Relaxed structures from a DFT study of interstitial Pd in HfSiO4 (I41/amd)

They can include metastable forms and reference structures, such as a clean host or a free molecule. Learned potentials proposed many of the starting structures, and made any amorphous part.

A periodic cell (Hf16O64PdSi16, charge -4), relaxed in r2SCAN with forces of up to 0.15 eV/Å left:
97
Lattice="6.5812 -6.5812 5.9708 6.5812 6.5812 5.9708 -6.5812 -6.5812 5.9708" pbc="T T T"
O -1.227 -1.733 2.606
O 1.215 -1.714 2.637
Si -0.025 -1.705 3.68
Hf 3.319 1.618 3.683
O 3.403 -2.892 4.061
O 3.203 -0.488 4.111
O -0.048 -2.91 4.755
O -0.021 -0.495 4.765
Hf 0.053 -4.933 5.152
Si 3.261 -1.712 5.17
O 2.077 -4.75 5.516
O 4.468 -5.147 5.595
O -4.542 -4.98 5.594
O -2.092 -4.972 5.599
O 2.203 1.367 5.552
O 4.577 1.531 5.592
O 2.038 -1.736 6.239
O 4.46 -1.73 6.265
O 2.474 -6.945 6.376
Hf 6.565 -1.715 6.645
Si 3.188 -5.321 6.663
Si -3.323 -4.978 6.659
Hf -0.036 -1.591 6.703
Si 3.39 1.495 6.705
Hf 6.522 4.867 6.68
O 0.023 -5.998 7.025
O 6.598 -6.224 7.132
O 6.538 -3.788 7.082
O 0.003 -3.638 7.132
O 6.6 0.359 7.103
O 6.584 2.788 7.089
O -3.372 -6.182 7.742
O 3.201 -3.906 7.716
O -3.291 -3.773 7.74
O 3.299 0.273 7.769
O 3.575 2.664 7.844
O 3.688 -6.165 8.041
Hf 3.225 -8.217 8.098
Hf 3.267 -1.824 8.135
Hf -3.278 -8.249 8.192
Si 6.589 -4.983 8.178
Si 0.02 -4.863 8.181
Si 6.6 1.58 8.171
O -1.324 -7.609 8.644
O -1.21 -1.654 8.595
O 1.218 -1.666 8.597
O 5.317 -1.665 8.555
O 7.741 -1.75 8.622
O 1.234 -7.907 8.659
O -1.199 -4.913 9.242
O 7.824 -4.942 9.246
O 7.834 1.601 9.216
O 1.23 -4.985 9.257
O 5.421 -4.937 9.3
O 5.417 1.538 9.284
Si -0.108 -8.346 9.545
Hf 3.355 -5.001 9.678
Si -0.003 -1.693 9.674
Si 6.502 -1.713 9.685
Hf 3.288 1.58 9.662
Hf 9.946 1.555 9.668
O 9.961 -2.904 10.024
O 9.813 -0.533 10.006
O 3.232 -9.487 10.083
O 3.272 -2.913 10.068
O 3.277 -0.485 10.112
O 3.297 -7.017 10.225
O 0.016 -2.934 10.722
O 6.289 -2.945 10.688
O 6.552 -0.468 10.744
O -0.049 -9.476 10.781
O -0.029 -7.12 10.79
O 0.033 -0.505 10.773
Hf -0.048 -11.584 11.091
Hf 0.034 -5.054 11.14
Si 3.263 -8.296 11.186
Hf 6.591 -5.007 11.171
Si 3.25 -1.707 11.165
Si 9.679 -1.651 11.284
O 2.075 -4.97 11.602
O 4.523 -4.947 11.609
O 2.04 -1.731 12.241
O 11.11 -1.714 12.194
O 2.057 -8.324 12.279
O 4.494 -8.313 12.255
Pd 8.174 -3.135 12.328
O 4.443 -1.697 12.276
Si 3.296 -4.984 12.668
Hf 6.457 -1.457 12.776
O 6.523 -6.143 13.084
O 3.286 -6.219 13.711
O 3.303 -3.77 13.74
Si 6.654 -4.647 14.007
Hf 3.27 -8.3 14.209
O 6.136 -3.042 14.288
O 5.406 -5.113 15.223
O 7.815 -4.94 15.212

A periodic cell (Hf42O168PdSi42, charge +1, atomic moments summing to 1 μB), relaxed in r2SCAN with forces of up to 0.14 eV/Å left:
253
Lattice="-13.1625 0 5.9708 -6.5812 -13.1625 0 3.2906 3.2906 14.927" pbc="T T T"
O -4.506 -8.236 0.33
Si -3.189 -5.034 0.713
O -6.573 -12.741 1.159
O -6.582 -10.316 1.16
Pd -4.908 -3.505 1.617
O -9.846 -12.684 1.839
O -3.261 -6.183 1.849
O -2.891 -3.769 1.792
Si -6.579 -11.529 2.244
Si -6.736 -5.063 2.256
Hf -3.191 -1.523 2.275
O -5.364 -8.236 2.65
O -7.796 -8.225 2.657
O -1.172 -1.607 2.662
O -5.373 -1.433 2.672
O -11.943 -11.508 3.315
O -7.796 -11.516 3.324
O -5.423 -5.012 3.276
O -7.862 -5.046 3.384
Hf -9.868 -11.482 3.749
Si -6.578 -8.233 3.736
Hf -9.91 -4.937 3.748
Si -6.597 -1.594 3.737
Hf -3.219 -4.98 3.763
O -9.87 -9.43 4.149
O -9.869 -2.864 4.142
O -3.299 -2.857 4.104
O -9.892 -7.004 4.152
O -3.286 -7.025 4.155
O -3.241 -0.416 4.155
O -13.161 -9.439 4.811
O -6.58 -9.448 4.815
O -13.146 -7.011 4.811
O -6.568 -7.015 4.818
O -6.574 -2.864 4.757
O -6.619 -0.413 4.846
O 0.021 -0.427 4.822
Hf -13.165 -11.507 5.236
Hf -6.581 -11.517 5.232
Si -9.874 -8.218 5.233
Hf -13.144 -4.944 5.215
Hf -6.597 -4.938 5.249
Si -3.288 -1.657 5.217
Si -9.864 -1.649 5.224
O -17.671 -11.525 5.637
O -15.237 -11.519 5.639
O -11.086 -11.513 5.638
O -8.656 -11.502 5.642
O -11.085 -4.935 5.645
O -4.5 -4.934 5.607
O -2.074 -4.941 5.634
O -8.658 -4.927 5.662
O -15.238 -8.231 6.302
O -11.089 -8.23 6.312
O -8.655 -8.221 6.306
O -4.509 -8.24 6.306
O -11.08 -1.652 6.302
O -8.648 -1.657 6.303
O -2.073 -1.667 6.295
O -4.511 -1.646 6.284
Si -16.453 -11.53 6.715
Si -9.873 -11.517 6.723
Hf -13.16 -8.227 6.722
Hf -6.581 -8.231 6.722
Si -9.872 -4.937 6.733
Si -3.299 -4.938 6.713
Hf -13.136 -1.65 6.716
Hf -6.578 -1.634 6.718
O -13.165 -10.299 7.134
O -6.584 -10.301 7.135
O -13.153 -6.157 7.136
O -6.575 -6.147 7.127
O -13.161 -3.722 7.142
O -6.573 -3.718 7.117
O -6.576 0.433 7.143
O -0.008 0.429 7.134
O -16.456 -10.315 7.797
O -9.875 -10.303 7.805
O -9.876 -6.157 7.804
O -3.299 -6.156 7.787
O -9.876 -3.72 7.807
O -3.297 -3.721 7.787
O -9.868 0.419 7.797
O -3.291 0.424 7.795
Si -13.161 -11.513 8.219
Hf -16.451 -8.262 8.213
Hf -9.872 -8.23 8.216
Hf -3.294 -8.229 8.209
Si -13.14 -4.944 8.216
Si -6.575 -4.93 8.208
Hf -9.855 -1.652 8.214
Hf -3.289 -1.649 8.203
Si -0.01 1.644 8.213
O -14.38 -8.234 8.628
O -11.946 -8.229 8.627
O -7.799 -8.227 8.623
O -5.367 -8.228 8.623
O -11.919 -1.648 8.624
O -7.788 -1.646 8.62
O -5.361 -1.646 8.616
O -1.219 -1.645 8.617
O -18.525 -11.523 9.291
O -14.38 -11.515 9.295
O -11.946 -11.51 9.3
O -14.338 -4.984 9.326
O -11.925 -4.936 9.294
O -7.793 -4.933 9.283
O -5.361 -4.934 9.286
O -1.223 1.646 9.298
O 1.206 1.644 9.294
Hf -16.452 -11.53 9.707
Si -13.161 -8.231 9.707
Si -6.583 -8.228 9.702
Hf -9.859 -4.938 9.705
Hf -3.289 -4.94 9.696
Si -13.12 -1.641 9.715
Si -6.573 -1.645 9.701
Si -0.005 -1.642 9.698
Hf -3.294 1.639 9.711
O -16.456 -9.454 10.115
O -9.873 -9.451 10.125
O -9.867 -7.014 10.118
O -3.29 -7.015 10.11
O -9.864 -2.864 10.119
O -3.288 -2.867 10.111
O -9.868 -0.432 10.116
O -3.292 -0.433 10.111
O -13.161 -9.448 10.785
O -6.585 -9.445 10.782
O -13.155 -7.017 10.79
O -6.581 -7.012 10.783
O -13.151 -2.866 10.778
O -6.578 -2.862 10.779
O -6.579 -0.43 10.781
O -0.007 -0.429 10.784
Si -16.454 -8.245 11.203
Si -9.871 -8.23 11.197
Si -3.291 -8.23 11.193
Hf -13.136 -4.942 11.206
Hf -6.575 -4.936 11.189
Si -9.873 -1.648 11.195
Si -3.288 -1.65 11.185
Hf -6.582 1.642 11.198
Hf -0.007 1.645 11.197
O -17.672 -11.516 11.607
O -15.239 -11.52 11.61
O -4.506 -4.952 11.601
O -2.071 -4.955 11.598
O -11.076 -4.935 11.608
O -8.646 -4.935 11.605
O -4.508 1.623 11.626
O -2.073 1.632 11.628
O 2.065 1.643 11.61
O -15.237 -8.237 12.277
O -11.088 -8.221 12.277
O -8.657 -8.227 12.28
O -4.507 -8.232 12.273
O -4.504 -1.65 12.274
O -11.09 -1.647 12.274
O -8.659 -1.643 12.274
O -2.083 -1.644 12.279
Hf -13.165 -8.227 12.687
Hf -6.58 -8.223 12.682
Si -3.287 -4.957 12.674
Si -9.86 -4.925 12.685
Hf 0.008 -1.664 12.664
Hf -13.163 -1.646 12.69
Hf -6.597 -1.649 12.677
Si -9.877 1.645 12.687
Si -3.291 1.627 12.703
O -13.182 -10.3 13.096
O -6.58 -10.297 13.097
O -13.158 -6.151 13.1
O -6.582 -6.153 13.099
O -13.157 -3.72 13.098
O -6.582 -3.722 13.091
O -6.594 0.425 13.105
O 0.018 0.416 13.135
O -3.289 -3.737 13.748
O -16.461 -10.301 13.767
O -9.898 -10.297 13.77
O -3.286 -6.166 13.763
O -9.866 -6.14 13.765
O -9.868 -3.711 13.763
O -9.882 0.43 13.765
O -3.28 0.427 13.815
Hf -3.331 -1.687 14.136
Hf -9.877 -8.194 14.168
Hf -3.288 -8.241 14.175
Si -13.161 -4.934 14.18
Si -6.58 -4.933 14.176
Hf -9.878 -1.64 14.175
Si -6.618 1.649 14.172
Si 0.018 1.659 14.18
O -14.383 -8.227 14.592
O -11.95 -8.221 14.59
O -7.801 -8.219 14.602
O -5.363 -8.214 14.592
O -5.39 -1.673 14.564
O -1.161 -1.734 14.566
O -11.949 -1.641 14.593
O -7.811 -1.64 14.588
O -14.38 -4.939 15.254
O -11.944 -4.933 15.259
O -7.796 -4.925 15.256
O -5.362 -4.94 15.254
O -7.821 1.645 15.261
O -5.403 1.676 15.254
O -1.218 1.694 15.261
O 1.225 1.703 15.272
Si -13.167 -8.227 15.671
Si -6.577 -8.188 15.668
Hf -3.292 -4.979 15.662
Hf -9.869 -4.919 15.671
Si -6.596 -1.642 15.665
Hf -9.889 1.646 15.668
Hf -3.386 1.759 15.656
O -3.343 -2.906 16.049
O -16.455 -9.447 16.085
O -9.906 -9.391 16.064
O -9.869 -6.983 16.086
O -9.868 -2.855 16.078
O -3.629 -0.481 16.134
O -9.871 -0.422 16.079
O -13.167 -2.862 16.746
O -6.587 -2.855 16.747
O -6.583 -0.426 16.746
O -13.171 -9.444 16.752
O -13.162 -7.013 16.752
O -6.58 -6.982 16.755
Si -9.874 -8.191 17.171
Hf -13.16 -4.942 17.16
Hf -6.582 -4.919 17.164
Si -9.876 -1.639 17.152
Hf -6.608 1.646 17.17
O -11.085 -4.93 17.579
O -8.653 -4.929 17.577
O -8.665 1.638 17.582
O -4.517 1.693 17.571
O -15.238 -8.232 18.244
O -11.088 -8.215 18.247
O -11.088 -1.641 18.225
O -8.665 -1.641 18.241
Hf -13.164 -8.23 18.657
Si -9.868 -4.933 18.657
Si -9.882 1.639 18.659
O -13.161 -6.166 19.07
O -13.162 -3.741 19.051
O -6.585 2.858 19.072
O -9.88 0.425 19.744
O -9.867 2.855 19.739
Si -13.162 -4.948 20.144
O -11.897 -1.748 20.506

A periodic cell (Hf16O64PdSi16, charge +4), relaxed in HSE06 with forces of up to 0.12 eV/Å left:
97
Lattice="6.5812 -6.5812 5.9708 6.5812 6.5812 5.9708 -6.5812 -6.5812 5.9708" pbc="T T T"
O -1.188 -1.705 2.627
O 1.276 -1.441 2.657
Si -0.023 -1.576 3.743
Hf 3.418 1.697 3.787
O 3.334 -0.43 4.112
O 3.33 -2.861 4.175
O 0.086 -2.815 4.76
O -0.028 -0.355 4.793
Hf 0.038 -4.915 5.189
Si 3.3 -1.613 5.237
O -2.08 -4.822 5.513
O 2.07 1.645 5.538
O 4.464 -4.956 5.63
O 4.508 1.684 5.632
O 2.067 -4.934 5.652
O -4.584 -5.081 6.08
O 2.08 -1.614 6.295
O 4.51 -1.608 6.305
Hf 6.363 4.772 6.609
Si 3.266 -4.921 6.738
Si -3.072 -4.811 6.725
Hf 0.008 -1.634 6.728
Hf 6.581 -1.614 6.726
Si 3.252 1.661 6.664
O -0.045 -6.127 7.109
O -0.009 -3.711 7.111
O 6.394 -3.71 7.07
O 6.597 0.434 7.113
O 6.646 2.844 7.112
O 6.31 -6.182 7.196
Pd -4.936 -6.437 7.462
O -3.019 -6.182 7.728
O 3.25 2.874 7.744
O 3.336 -6.127 7.816
O 3.3 -3.711 7.813
O 3.264 0.459 7.751
O -3.103 -3.71 7.854
Hf 3.268 -8.196 8.224
Si 0.025 -4.921 8.187
Si 6.362 -4.811 8.199
Hf 3.283 -1.635 8.197
Si 6.617 1.628 8.19
Hf -3.073 -8.391 8.316
O -1.128 -8.258 8.645
O 1.247 -8.178 8.616
O 5.35 -1.654 8.643
O 7.777 -1.679 8.611
O -1.219 -1.609 8.619
O 1.211 -1.614 8.63
O 7.875 -5.081 8.844
O 5.392 1.67 9.228
O -1.173 -4.956 9.294
O 1.224 -4.933 9.273
O 7.802 1.638 9.288
O 5.372 -4.822 9.412
Hf 3.364 1.672 9.554
Si 0.085 -8.22 9.722
Hf 3.254 -4.915 9.736
Si 6.574 -1.652 9.704
Si -0.01 -1.614 9.688
Hf 9.844 1.609 9.724
O 3.238 -9.459 10.116
O 3.317 -7.013 10.12
O 9.812 -2.857 10.117
O 3.319 -0.356 10.132
O 9.843 -0.434 10.109
O 3.205 -2.815 10.165
O 0.06 -9.438 10.778
O 0.029 -7.015 10.787
O -0.039 -2.861 10.75
O 6.634 -2.877 10.779
O -0.042 -0.431 10.813
O 6.555 -0.432 10.775
Hf -0.128 -11.465 11.138
Si 3.298 -8.233 11.192
Hf 0.029 -4.972 11.171
Si 3.314 -1.576 11.182
Si 9.787 -1.639 11.173
Hf 6.508 -4.909 11.342
O 2.07 -4.943 11.607
O 4.48 -4.912 11.668
O 2.095 -8.26 12.285
O 4.522 -8.235 12.252
O 4.478 -1.705 12.298
O 11.001 -1.677 12.25
O 8.625 -1.597 12.28
O 2.014 -1.441 12.267
Si 3.255 -4.953 12.706
Hf 6.605 -1.615 12.672
O 6.609 -6.122 13.145
O 6.623 -3.707 13.152
O 3.275 -6.147 13.783
O 3.226 -3.737 13.783
Hf 3.291 -8.195 14.17
Si 6.62 -4.92 14.231
O 5.364 -4.897 15.263
O 7.803 -4.936 15.358

A periodic cell (Hf16O64PdSi16, charge +3, net moment 1 μB), relaxed in HSE06 with forces of up to 0.20 eV/Å left:
97
Lattice="6.5812 -6.5812 5.9708 6.5812 6.5812 5.9708 -6.5812 -6.5812 5.9708" pbc="T T T"
Pd 1.646 0.215 1.493
O -1.204 -1.709 2.64
O 1.242 -1.542 2.649
Si -0.015 -1.612 3.739
Hf 3.383 1.696 3.788
O 3.304 -0.428 4.098
O 3.325 -2.858 4.163
O 0.054 -2.832 4.789
O -0.021 -0.378 4.782
Hf 0.043 -4.92 5.194
Si 3.293 -1.613 5.224
O -2.044 -4.819 5.532
O 2.08 -4.934 5.645
O 4.481 -4.947 5.629
O 2.073 1.646 5.572
O 4.505 1.67 5.637
O -4.536 -4.984 5.913
O 2.076 -1.618 6.29
O 4.505 -1.603 6.295
Si 3.28 -4.925 6.732
Si -3.098 -4.79 6.697
Hf 0.004 -1.635 6.726
Hf 6.579 -1.611 6.713
Si 3.263 1.657 6.688
Hf 6.423 4.787 6.651
O -0.032 -6.133 7.114
O -0.005 -3.71 7.125
O 6.436 -3.7 7.078
O 6.597 0.43 7.115
O 6.619 2.834 7.114
O 6.32 -6.153 7.212
O -3.028 -6.152 7.712
O 3.324 -6.132 7.811
O -3.145 -3.699 7.847
O 3.297 -3.71 7.801
O 3.269 0.452 7.771
O 3.26 2.869 7.766
Hf 3.271 -8.208 8.225
Si 0.012 -4.925 8.193
Si 6.389 -4.791 8.226
Hf 3.286 -1.635 8.198
Si 6.603 1.623 8.198
Hf -3.131 -8.376 8.276
O -1.159 -8.249 8.635
O 1.236 -8.19 8.616
O 5.357 -1.65 8.633
O 7.785 -1.665 8.612
O -1.214 -1.604 8.632
O 1.214 -1.618 8.634
O 7.829 -4.988 9.004
O 5.38 1.652 9.239
O -1.19 -4.946 9.296
O 1.212 -4.933 9.279
O 7.802 1.644 9.284
O 5.337 -4.818 9.393
Hf 3.338 1.662 9.604
Si 0.055 -8.218 9.709
Hf 3.248 -4.921 9.732
Si -0.002 -1.613 9.702
Si 6.579 -1.648 9.7
Hf 9.856 1.62 9.717
O 3.245 -9.454 10.125
O 3.307 -7.013 10.12
O 9.833 -2.851 10.125
O 3.235 -2.832 10.137
O 3.314 -0.377 10.142
O 9.854 -0.428 10.119
O 0.039 -9.433 10.77
O 0.018 -7.009 10.776
O -0.033 -2.858 10.763
O 6.629 -2.874 10.771
O -0.014 -0.427 10.827
O 6.565 -0.433 10.777
Hf -0.091 -11.465 11.134
Si 3.293 -8.228 11.196
Hf 0.018 -4.963 11.178
Si 3.306 -1.61 11.185
Si 9.817 -1.636 11.187
Hf 6.532 -4.922 11.295
O 2.069 -4.936 11.612
O 4.492 -4.929 11.657
O 2.087 -8.246 12.283
O 4.515 -8.231 12.262
O 4.494 -1.709 12.285
O 11.031 -1.668 12.262
O 8.637 -1.609 12.28
O 2.05 -1.534 12.278
Si 3.269 -4.958 12.699
Hf 6.6 -1.628 12.675
O 6.603 -6.13 13.124
O 6.612 -3.713 13.129
O 3.274 -6.151 13.781
O 3.252 -3.746 13.781
Hf 3.294 -8.192 14.178
Si 6.609 -4.924 14.207
O 5.367 -4.911 15.258
O 7.799 -4.936 15.322

A periodic cell (Hf16O64PdSi16, charge +2), relaxed in HSE06 with forces of up to 0.15 eV/Å left:
97
Lattice="6.5812 -6.5812 5.9708 6.5812 6.5812 5.9708 -6.5812 -6.5812 5.9708" pbc="T T T"
Pd 1.672 0.23 1.598
O 1.209 -1.87 2.681
O -1.218 -1.713 2.658
Si -0.007 -1.706 3.745
Hf 3.38 1.686 3.77
O 3.277 -0.443 4.107
O 3.346 -2.872 4.18
O 0.014 -0.429 4.753
O -0.02 -2.872 4.859
Hf 0.035 -4.95 5.22
Si 3.289 -1.628 5.233
O 4.503 -4.946 5.642
O -4.443 -4.838 5.624
O -2.012 -4.844 5.577
O 2.067 1.637 5.581
O 4.488 1.647 5.639
O 2.09 -4.936 5.655
O 2.073 -1.64 6.299
O 4.5 -1.601 6.305
Si 3.297 -4.925 6.735
Si -3.17 -4.803 6.658
Hf -0.002 -1.669 6.733
Hf 6.578 -1.63 6.715
Si 3.254 1.648 6.703
Hf 6.455 4.79 6.711
O -0.013 -6.155 7.137
O 6.482 -3.716 7.079
O 6.591 0.409 7.133
O 6.568 2.799 7.11
O 6.31 -6.169 7.237
O 0.014 -3.728 7.159
O -2.987 -6.115 7.736
O 3.318 -6.131 7.816
O -3.218 -3.702 7.819
O 3.3 -3.712 7.812
O 3.256 0.443 7.782
O 3.253 2.864 7.773
Hf 3.277 -8.21 8.226
Si 0.014 -4.946 8.213
Si 6.385 -4.817 8.218
Hf 3.282 -1.63 8.215
Si 6.587 1.606 8.215
Hf -3.19 -8.367 8.283
O -1.179 -8.257 8.634
O 1.223 -8.212 8.622
O 5.357 -1.68 8.642
O 7.784 -1.673 8.619
O 1.209 -1.621 8.643
O -1.216 -1.634 8.652
O 7.817 -4.996 9.037
O 1.211 -4.953 9.302
O -1.187 -4.933 9.314
O 5.372 1.632 9.265
O 7.795 1.629 9.294
O 5.331 -4.817 9.388
Si 0.032 -8.226 9.706
Hf 3.243 -4.916 9.737
Si 6.579 -1.673 9.707
Si 0.001 -1.627 9.722
Hf 9.86 1.616 9.735
Hf 3.306 1.678 9.663
O 3.29 -9.412 10.102
O 3.294 -6.992 10.131
O 9.846 -2.862 10.131
O 3.326 -0.392 10.136
O 9.857 -0.44 10.129
O 3.201 -2.83 10.172
O 0.016 -9.438 10.769
O 0.004 -7.019 10.779
O -0.002 -2.86 10.793
O 6.632 -2.9 10.772
O 6.564 -0.462 10.787
O -0.003 -0.435 10.833
Hf -0.031 -11.484 11.133
Si 3.294 -8.212 11.198
Hf 0.006 -4.966 11.197
Si 3.299 -1.596 11.206
Si 9.832 -1.648 11.199
Hf 6.536 -4.962 11.266
O 2.064 -4.939 11.633
O 4.486 -4.95 11.651
O 2.08 -8.236 12.274
O 4.503 -8.214 12.279
O 4.489 -1.715 12.294
O 11.046 -1.674 12.273
O 8.641 -1.628 12.283
O 2.058 -1.461 12.319
Si 3.272 -4.967 12.708
Hf 6.592 -1.649 12.681
O 6.572 -6.155 13.101
O 6.581 -3.737 13.11
O 3.272 -6.16 13.79
O 3.277 -3.757 13.787
Hf 3.289 -8.208 14.186
Si 6.579 -4.948 14.184
O 7.78 -4.95 15.267
O 5.365 -4.941 15.261

A periodic cell (Hf16O64PdSi16, charge +1, net moment 1 μB), relaxed in HSE06 with forces of up to 0.10 eV/Å left:
97
Lattice="6.5812 -6.5812 5.9708 6.5812 6.5812 5.9708 -6.5812 -6.5812 5.9708" pbc="T T T"
O -1.214 -1.686 2.651
O 1.216 -1.749 2.661
Si -0.007 -1.66 3.736
Hf 3.33 1.682 3.76
O 3.269 -0.426 4.102
O 3.322 -2.851 4.152
O 0.003 -2.85 4.827
O -0.002 -0.413 4.772
Hf 0.036 -4.924 5.208
Si 3.287 -1.618 5.215
O 2.084 -4.93 5.636
O 4.487 -4.904 5.612
O -2.012 -4.825 5.571
O 2.079 1.645 5.622
O 4.495 1.643 5.634
O -4.44 -4.86 5.654
O 2.076 -1.626 6.291
O 4.503 -1.603 6.287
Si 3.292 -4.923 6.717
Si -3.148 -4.82 6.684
Hf -0.001 -1.636 6.718
Hf 6.583 -1.619 6.71
Si 3.279 1.649 6.714
Hf 6.498 4.838 6.694
O -0.005 -6.135 7.132
O 0.002 -3.706 7.144
O 6.538 -3.69 7.107
O 6.599 0.428 7.123
O 6.556 2.829 7.108
O 6.224 -6.101 7.182
Pd -4.937 -6.328 7.455
O -2.935 -6.1 7.743
O 3.296 -6.135 7.793
O -3.246 -3.689 7.819
O 3.289 -3.706 7.78
O 3.281 0.443 7.796
O 3.279 2.864 7.785
Hf -3.206 -8.325 8.23
Hf 3.284 -8.214 8.218
Si -0.001 -4.923 8.208
Si 6.442 -4.822 8.242
Hf 3.291 -1.637 8.207
Si 6.587 1.631 8.203
O -1.184 -8.246 8.628
O 1.227 -8.208 8.621
O -1.212 -1.603 8.638
O 1.215 -1.627 8.634
O 5.368 -1.635 8.623
O 7.792 -1.642 8.625
O -1.196 -4.904 9.312
O 1.207 -4.929 9.288
O 7.731 -4.86 9.275
O 5.375 1.638 9.261
O 7.802 1.663 9.274
O 5.304 -4.826 9.354
Si 0.027 -8.22 9.701
Hf 3.256 -4.925 9.717
Si 0.004 -1.618 9.71
Si 6.579 -1.635 9.703
Hf 9.87 1.64 9.709
Hf 3.307 1.662 9.68
O 3.286 -9.422 10.106
O 3.294 -7 10.121
O 3.291 -2.851 10.095
O 9.859 -2.849 10.124
O 9.866 -0.425 10.126
O 3.291 -0.414 10.153
O 0.013 -9.431 10.772
O 0.007 -7.006 10.769
O -0.033 -2.851 10.772
O 6.586 -2.839 10.791
O 0.022 -0.426 10.823
O 6.579 -0.418 10.775
Hf -0.04 -11.48 11.165
Si 3.293 -8.216 11.193
Hf 0.003 -4.943 11.185
Hf 6.564 -4.919 11.217
Si 3.298 -1.662 11.188
Si 9.845 -1.639 11.195
O 2.07 -4.919 11.622
O 4.497 -4.942 11.634
O 2.079 -8.223 12.27
O 4.505 -8.217 12.272
O 2.076 -1.759 12.262
O 4.505 -1.684 12.274
O 11.056 -1.666 12.269
O 8.645 -1.627 12.275
Si 3.286 -4.95 12.693
Hf 6.587 -1.632 12.68
O 6.592 -6.139 13.1
O 6.594 -3.716 13.111
O 3.273 -6.153 13.773
O 3.317 -3.752 13.788
Hf 3.29 -8.2 14.184
Si 6.594 -4.932 14.182
O 5.377 -4.938 15.262
O 7.794 -4.936 15.275

A periodic cell (Hf16O64PdSi16), relaxed in HSE06 with forces of up to 0.12 eV/Å left:
97
Lattice="6.5812 -6.5812 5.9708 6.5812 6.5812 5.9708 -6.5812 -6.5812 5.9708" pbc="T T T"
O -1.207 -1.657 2.644
O 1.214 -1.849 2.675
Si -0.002 -1.672 3.733
Hf 3.307 1.669 3.741
O 3.261 -0.431 4.12
O 3.326 -2.854 4.159
O -0.032 -2.852 4.84
O 0.026 -0.42 4.765
Hf 0.005 -4.923 5.224
Si 3.289 -1.626 5.223
O -4.443 -4.712 5.54
O -2.05 -4.876 5.602
O 2.073 -4.927 5.639
O 4.481 -4.893 5.605
O 4.495 1.631 5.63
O 2.077 1.635 5.651
O 2.076 -1.637 6.296
O 4.504 -1.608 6.294
Si -3.251 -4.85 6.683
Si 3.292 -4.919 6.709
Hf -0.004 -1.634 6.713
Hf 6.585 -1.632 6.711
Si 3.289 1.644 6.719
Hf 6.52 4.855 6.694
O 0.001 -6.134 7.14
O 6.221 -6.087 7.138
O -0.003 -3.706 7.147
O 6.569 -3.688 7.119
O 6.598 0.423 7.133
O 6.532 2.824 7.104
Pd -4.929 -6.394 7.448
O -2.925 -6.082 7.791
O 3.292 -6.133 7.784
O -3.277 -3.684 7.807
O 3.294 -3.706 7.779
O 3.298 0.437 7.802
O 3.293 2.866 7.783
Hf -3.229 -8.307 8.234
Hf 3.294 -8.209 8.211
Si 0.001 -4.92 8.216
Si 6.544 -4.856 8.241
Hf 3.293 -1.634 8.21
Si 6.584 1.634 8.207
O -1.188 -8.24 8.629
O 1.229 -8.214 8.627
O -1.213 -1.608 8.631
O 1.214 -1.639 8.629
O 5.368 -1.625 8.625
O 7.792 -1.64 8.636
O -1.189 -4.893 9.321
O 1.22 -4.926 9.285
O 5.343 -4.875 9.323
O 5.377 1.643 9.278
O 7.801 1.666 9.275
O 7.734 -4.726 9.383
Si 0.022 -8.222 9.702
Hf 3.286 -4.923 9.702
Si 0.001 -1.627 9.704
Si 6.575 -1.627 9.709
Hf 9.872 1.643 9.708
Hf 3.3 1.679 9.691
O 3.331 -9.392 10.079
O 3.291 -6.985 10.12
O 3.324 -2.851 10.084
O 9.874 -2.85 10.123
O 9.864 -0.426 10.124
O 3.262 -0.418 10.16
O -0.005 -9.432 10.772
O 0.008 -7.006 10.771
O -0.038 -2.854 10.768
O 6.543 -2.813 10.816
O 0.029 -0.43 10.806
O 6.581 -0.406 10.777
Hf -0.014 -11.491 11.182
Si 3.297 -8.207 11.187
Hf 0.002 -4.94 11.187
Hf 6.571 -4.906 11.208
Si 3.292 -1.671 11.191
Si 9.849 -1.641 11.194
O 2.071 -4.913 11.622
O 4.495 -4.936 11.618
O 2.075 -1.853 12.249
O 2.079 -8.22 12.259
O 4.504 -8.206 12.27
O 4.496 -1.654 12.281
O 11.058 -1.659 12.268
O 8.643 -1.632 12.269
Si 3.289 -4.947 12.689
Hf 6.577 -1.629 12.689
O 6.574 -6.145 13.095
O 6.579 -3.714 13.112
O 3.274 -6.157 13.763
O 3.34 -3.756 13.792
Hf 3.288 -8.211 14.181
Si 6.582 -4.938 14.176
O 7.795 -4.947 15.244
O 5.377 -4.95 15.266
